Calculated properties

ReO3-type WO$_{3}$ (strained +4.5% in shear between [001] and [110]) was studied in DFT-r2SCAN, where its lowest optical phonon at the zone centre (negative if imaginary) equals -315.1 cm⁻¹.
cubic Ba$_{4}$Au$_{4}$BiSb$_{3}$ (P$\bar{4}$3m) was studied in SevenNet-0 (machine-learned potential), where its lowest optical phonon at the zone centre (negative if imaginary) equals -35.11 cm⁻¹.
Within DFT-HSE06, trigonal SrLaZn$_{3}$In (P3m1) is found to have a lowest optical phonon at the zone centre (negative if imaginary) of 71.62 cm⁻¹.
Within DFT-r2SCAN, orthorhombic ordered Ge$_{0.75}$Si$_{0.25}$ (Pmma) ((010) in-plane biaxial strain of +3%, no out-of-plane cell relaxation) is found to have a lowest optical phonon at the zone centre (negative if imaginary) of 75.28 cm⁻¹.
Within PET-OMat-S (machine-learned potential), rhombohedral Hg$_{2}$Be$_{3}$S$_{4}$Se (R3m) is found to have a lowest optical phonon at the zone centre (negative if imaginary) of 11.14 cm⁻¹.
Within AM05, WAl5 (R32) is found to have a lowest optical phonon at the zone centre (negative if imaginary) of 160.9 cm⁻¹.
Within DFT (LDA), hexagonal LiZrNO (P$\bar{6}$m2) is found to have a lowest optical phonon at the zone centre (negative if imaginary) of 229.1 cm⁻¹.
Sc6YBiO12 (R-3) was studied in DFT-HSE06, where its lowest optical phonon at the zone centre (negative if imaginary) equals 36.56 cm⁻¹.
3R-MoS$_{2}$ (+1% [1$\bar{1}$00] uniaxial strain) was studied in GFN1-xTB (tight binding) (remark: doubtful: it relaxed to a cell whose proportions differ from the given one's by over 8%), where its lowest optical phonon at the zone centre (negative if imaginary) equals 236.4 cm⁻¹.
monoclinic GaGe$_{3}$C$_{3}$N (Pm) was studied in DFT-r2SCAN, where its lowest optical phonon at the zone centre (negative if imaginary) equals 151.1 cm⁻¹, its mean electronic relative permittivity equals 7.010 and its long-wavelength refractive index (mean over directions) equals 2.647.
Within DFT-HSE06, tetragonal IrPt$_{4}$ (I4/m) (-1% [110] uniaxial strain) is found to have a lowest optical phonon at the zone centre (negative if imaginary) of 84.08 cm⁻¹.
Experimentally, unstrained TeO2 (alpha, tetragonal paratellurite, P41212) has an electronic permittivity of 5.38 (single crystal, along c, 300 K, FT-IR reflectance). Experimentally, unstrained TeO2 (paratellurite, P41212) has a refractive index of 2.41 (single crystal). orthorhombic TeO$_{2}$ (Fdd2) ((001) in-plane biaxial strain of +3%, no out-of-plane cell relaxation) was studied in DFT-PBEsol, where its lowest optical phonon at the zone centre (negative if imaginary) equals 130.2 cm⁻¹, its mean electronic relative permittivity equals 4.932 and its long-wavelength refractive index (mean over directions) equals 2.221.